Calculated properties

formula; space group; system; method; remark; result; lab value
GeHf₂O₆; C2; -; DFT-PBE; -; mean electron mass 0.58 m_e; -
BaSb₂O₆; P-31m; +2.4% biaxial strain in the (0001) plane; PW91; without LO-TO splitting; top optical phonon 594 cm-1; -
WGeSi; Cm; -; DFT (LDA); -; density of states within about 0.2 eV of the Fermi level 0.150 states/eV per atom; -
Pb₂YTaS₆; C2/m; on the lattice of Pb2BiTaS6; DFT-PBE; -; "mean distance to the nearest neighbour 2.585 Å; mean distance from the Y site to its 6 nearest neighbours 2.744 Å"; -
InAl₂Sb₃; P3m1; -; DFT-PBE; -; bulk modulus 45 GPa; -
Ge3Si3N8; R3; -0.5% biaxial strain in the (0001) plane; DFT-PBE; -; strain normal to the (0001) plane 0.237 %; -
Ge; Ia-3; at 3 GPa; revPBE; -; density of states within about 0.2 eV of the Fermi level 0.178 states/eV per atom; -
delafossite AgInO₂; R-3m; -3.6% biaxial strain in the (10-10) plane; PET-OMAD-S (machine-learned potential); -; volume 14.1 Å³/atom; unstrained AgInO2 (R-3m): volume = 14.63 Å³/atom (diffraction)
Rb2PtCl4; P4/mmm; on the lattice of Cs2PtCl4; DFT-PBEsol; -; theoretical band gap 2.06 eV; -
Ca₃ZnF₈; Cmmm; -3.6% biaxial strain in the (100) plane; DFT-PBE; -; theoretical smallest direct gap 5.718 eV; -
AlIn3O6; R3; -2.4% biaxial strain in the (11-20) plane; DFT-PBE; -; volume 11.6 Å³/atom; -
Cs₂Ni₂Cl₃I₃; Cm; spins alternating (001) planes; HSE03; -; "theoretical smallest direct gap 2.851 eV; largest spin moment on one atom 1.591 μB"; -
HfTi₃O₈; C222; -3% biaxial strain in the (001) plane, other dimensions held; DFT-PBEsol; -; "energy relative to the unstrained cell 29.63 meV/atom; mean in-plane stress, positive in tension -13.54 GPa"; -
Pt₃Pd; Cmmm; -; EAM (force field); -; volume 14.9 Å³/atom; -
CaMn2P2; P-3m1; spins alternating (11-20) planes; DFT-r2SCAN; doubtful: it includes the strain energy of another functional's geometry; energy relative to the ferromagnetic start -237.0 meV per Mn atom; -
MgCd₂PAs; P3m1; +1.2% uniaxial strain along [11-20]; SCAN; -; "energy relative to the unstrained cell 0.392 meV/atom; uniaxial stress, positive in tension 0.587 GPa"; -
Sn₃GeO₄; C2/m; -; rev-vdW-DF2; -; energy of formation -1.33 eV/atom; -
SrIn₂SbP; P6₃mc; -; LAK; doubtful: it includes the strain energy of another functional's geometry; energy of formation -0.67 eV/atom; -
Y₂ScAlO₆; P-6m2; at 1.5 GPa; DFT-PBEsol; -; static permittivity 18.2; -
BaEu2Rh4Ge16; I4/mmm; -; PBE+U; -; volume 20.8 Å³/atom; -
TiSn2Se6; R-3; -1% biaxial strain in the (0001) plane; vdW-DF2; -; "density of states within about 0.2 eV of the Fermi level 0.627 states/eV per atom; energy relative to the unstrained cell 1.060 meV/atom; mean in-plane stress, positive in tension -0.672 GPa"; -
AlB2-type YB₂; -; -; DFT-PBEsol; -; bulk modulus 173 GPa; -
Na₂CoGaO₄; C2/m; -; DFT-PBEsol; -; energy of formation -1.61 eV/atom; -
Hf₂SiN₄; I-42d; +2.4% biaxial strain in the (001) plane, other dimensions held; MACE-MPA-0+D3(BJ) (machine-learned potential); -; "energy relative to the unstrained cell 18.20 meV/atom; mean in-plane stress, positive in tension 9.655 GPa"; -
InGaSb2; P3m1; +4.5% shear strain between [11-20] and [1-100]; DFT-PBEsol; -; lowest optical phonon at the zone centre (negative if imaginary) 29.37 cm⁻¹; -
Hf₂P; P-62m; +1.5% biaxial strain in the (0001) plane; DFT-PBEsol; -; "density of states within about 0.2 eV of the Fermi level 0.817 states/eV per atom; energy relative to the unstrained cell 6.968 meV/atom; mean in-plane stress, positive in tension 3.509 GPa"; -
hcp Re; P63/mmc; -; DFT (LDA); -; volume 14.3 Å³/atom; volume = 14.71 Å³/atom (diffraction)
K₃Na₃Cu₆As₄; Cm; -; DFT-PBEsol; -; "lattice constant a 13.80 Å; lattice constant b 5.455 Å; lattice constant c 9.441 Å; density 4.163 g/cm³; mean distance to the nearest neighbour 2.680 Å; β of the conventional cell 103.2 °"; -
Ge₂SSe; -; 2D sheet, +2% uniaxial strain along a shortest lattice vector; DFT (LDA); -; "energy relative to the unstrained cell 1.735 meV/atom; uniaxial stress, positive in tension 0.741 N/m"; -
SnSiO₄; C2; +3% biaxial strain in the (010) plane; DFT (LDA); -; "longest distance from Sn to its first shell of neighbours 1.932 Å; strain normal to the (010) plane -1.871 %"; -
GaS; P63mc; -; PBE+D3(BJ); -; "density 3.886 g/cm³; mean distance to the nearest neighbour 2.355 Å; lattice constant a 3.608 Å; lattice constant c 30.86 Å; mean distance from the S site to its 3 nearest neighbours 2.355 Å"; GaS (hexagonal (lamellar), P63/mmc): density = 3.86 g/cm³
zinc-blende GaBi; -; -; DFT-r2SCAN; without LO-TO splitting; top optical phonon 183 cm-1; -